Calculated properties

Formula & Symmetry & System & Method & Cell volume per atom [Å^3/atom] & lab value \\
\hline
α-tetrafluoromethane & - & +1.5% equibiaxial strain in (001) & MACE-MPA-0+D3(BJ) (machine-learned potential) & 15.3 & unstrained CF4 (C2/c): volume 13.32 Å³/atom (diffraction) \\
SnTe2 & Pa-3 & +3% biaxial strain in the (111) plane & PBEsol & 34.9 & - \\
SrCu3Al2 intermetallic & P6/mmm, no. 191 & - & r2SCAN & 17.1 & - \\
FeNiAl2 intermetallic & P4/mmm, no. 123 & - & r²SCAN-L & 11.6 & - \\
δ-Ni3Nb & - & uniaxially strained by -1% along [100] & HSE06 & 11.9 & unstrained Ni3Nb (Pmmn): volume 12.32 Å³/atom (diffraction) \\
Y3Cu4Al2 intermetallic & C2/m, no. 12 & - & LDA & 17.9 & - \\
ZrLuNO2 & Imma, no. 74 & - & r2SCAN & 13.0 & - \\
cesium tin bismuth bromide CsSnBiBr6 & P-31m, no. 162 & - & PET-OMAD-S+D3(BJ) (machine-learned potential) & 36.2 & - \\
lanthanum yttrium scandium oxide LaY5Sc2O12 & P1, no. 1 & at 6 GPa & PBEsol & 13.7 & - \\
tetragonal LaVO4 & I41/amd & +2% uniaxial strain along [100] & SOGGA & 15.0 & unstrained LaVO4 (P21/c): volume 13.91 Å³/atom (diffraction) \\
Y5CoHg4 intermetallic & P4/mmm, no. 123 & at 0.5 GPa & HSE06 & 24.5 & - \\
sulphur dioxide (SO2) & P21, no. 4 & at 1 GPa & r²SCAN+D3(BJ) & 16.0 & SO2 (Aea2) at ambient pressure: volume 18.45 Å³/atom (143 K, diffraction) \\
Mg2PdAl intermetallic & P4/mmm, no. 123 & uniaxially strained by -1.2% along [100] & MACE-MPA-0 (machine-learned potential) & 17.3 & - \\
Ba2SO & Pnnm, no. 58 & - & PBEsol & 26.5 & - \\
Sr3CaS4 & P4/mmm & - & PET-OMat-S+D3(BJ) (machine-learned potential) & 25.8 & - \\
iron iridium nickel silicide Fe4IrNiSi2 & P-4m2, no. 115 & - & PBEsol & 11.3 & - \\
Al2GaIn2BAs6 & P1, no. 1 & ordered, space group P1, 60% unlike pairs & r2SCAN & 22.8 & - \\
FeCo4In5 intermetallic & P4/mmm, no. 123 & - & PBEsol & 14.7 & - \\
zirconium silicide Zr5Si4 & R-3m, no. 166 & +0.75% equibiaxial strain in (0001) & r2SCAN & 20.4 & - \\
MgZnSe2 & R3m & +2.4% biaxial strain in the (10-10) plane & r2SCAN & 25.1 & - \\
calcium copper oxide CaCuO2 & Cmmm, no. 65 & - & N12 & 11.5 & - \\
Ca4AsSe2Cl & I4/mmm, no. 139 & - & B1WC & 25.3 & - \\
GaBAs2 & R3m, no. 160 & - & MACE-MPA-0 (machine-learned potential) & 18.5 & - \\
LiCa2AgCl6 & R3 & at 1 GPa & r2SCAN & 23.8 & - \\